| Crystal | Space group | measured | Method | Remark | Total magnetic moment per atom [μ_B/atom] |
|---|---|---|---|---|---|
| Gd₉NbO₂₈Ti₆ | R3̄m, #166 | - | r²SCAN | the magnetic order is undecided | 0.2 |
| As₂GeZn | Pmc2₁, #26 | - | r²SCAN+rVV10 | - | 0.0 |
| Na2BiSbS4 | P21/m | - | r²SCAN | - | 0.0 |
| Ni2OsIr2 | C2/m | - | r²SCAN | - | 0.0 |
| CdKRbSn | Pmmn, #59 | - | r²SCAN | - | 0.0 |
| LiGaSi2As4 | I-4 | - | r²SCANh | - | 0.0 |
| Si₂Te₃ | C2, #5 | - | HSE06 | - | 0.0 |
| KBa2Nb4O12 | I4/mmm | - | r²SCAN | - | 0.0 |
| BiGeMnO₅ | Pbam, #55 | - | r²SCAN+U | - | 0.0 |
| C₄Hf₃Zr | R3̄m, #166 | - | r²SCAN | - | 0.0 |
| BErO₃ | C2/c, #15 | - | r²SCAN | 4f moments left out | 0.0 |
| BiGeTe₃ | R3̄, #148 | - | r²SCAN+rVV10 | - | 0.0 |
| Ba2SbI | R-3m | - | r²SCAN+rVV10 | - | 0.0 |
| Bi₂Li₂Nb₂O₉ | P3̄c1, #165 | - | HSE06 | - | 0.0 |
| MoO₅S | P4/n, #85 | - | r²SCAN+D4 | - | 0.0 |
| Cd2AsI | I-42d | - | r²SCAN | - | 0.0 |
| B₂K₂S₅ | Pbcn, #60 | - | HSE06 | - | 0.0 |
| As₄Ge₂MgZn | C2, #5 | - | r²SCAN+rVV10 | - | 0.0 |
| GaAl3N4 | I-42m | - | HSE06 | - | 0.0 |
| O₇PbTi₃ | C2/c, #15 | - | r²SCAN | - | 0.0 |
| F₃NbO₃Ta | R3m, #160 | - | PBEsol | - | 0.0 |
| Be₂RuSi | P4/mmm, #123 | - | PBEsol | - | 0.0 |
| GaO₃Sc | P6₃cm, #185 | - | r²SCAN | - | 0.0 |
| B₂CrMn₄Si | I4/mcm, #140 | B2CrMn4Si (alloy, I4/mcm): saturation moment per atom 0.641 μB (5 K, SQUID magnetometry at 7 T) | r²SCAN | - | 1.1 |
| CuPd₂Sn₄ | R3̄m, #166 | - | r²SCAN | - | 0.0 |
| Ag₂O₃Pt | Cm, #8 | - | r²SCAN | - | 0.0 |
| Cu₂GeSTe₂ | Imm2, #44 | - | r²SCAN | - | 0.0 |
| Be₅SSe₄ | I4̄, #82 | - | r²SCAN+rVV10 | - | 0.0 |
| AgNbO₃ | R3̄, #148 | - | r²SCAN | - | 0.0 |
| ScSe | P6̄m2, #187 | - | r²SCAN | - | 0.4 |
| BeCu | P6₃/mmc, #194 | - | r²SCAN | - | 0.0 |
| As₃Gd₅O₅Zn₂ | P3m1, #156 | - | LAK | the magnetic order is undecided | 0.5 |